First-principles data

| Crystal | Symmetry | System | Functional | Remark | Result | measured |
|---|---|---|---|---|---|---|
| SnZnAuZr | No. 47 | - | SCAN | - | DOS within ~0.2 eV of E_F 0.345 states/eV per atom; average Fermi velocity 6.613 10⁵ m/s | - |
| Sr2Au3Ge | R-3m | -0.75% biaxial strain in the (0001) plane | MACE-MPA-0 (machine-learned potential) | - | lowest optical-branch frequency at the BZ center (negative for an imaginary mode) 21.25 cm^-1 | - |
| InCdTlI3Br3 | No. 1 | - | DFT-r2SCAN | - | m_h* (harmonic average over directions) 1.060 m_e; highest zone-center phonon frequency of the computed cell 163.4 cm^-1; mixing energy relative to TlCdInBr6 and TlCdInI6 in the P312 structure -0.168 meV/atom | - |
| RbCuC2 | P4/mmm | - | MACE-MPA-0 (machine-learned potential) | without LO-TO splitting | highest phonon wavenumber at q = 0 (without LO–TO splitting) 1870 cm^-1 | RbCuC2 (P42/mmc): highest zone-centre phonon 1949 cm⁻¹ (powder, FT-Raman) |